According to DFT (PBE), WO3 [P4/nmm] has an average volume per atom of 14.3 Å3/atom. When it is measured, the volume is 13.83 Å³/atom (diffraction).
According to DFT (PBE), Hg$_2$ZnTe$_3$ [C2, no. 5] has a lowest zone-centre optic mode frequency (negative when imaginary) of 22.03 1/cm.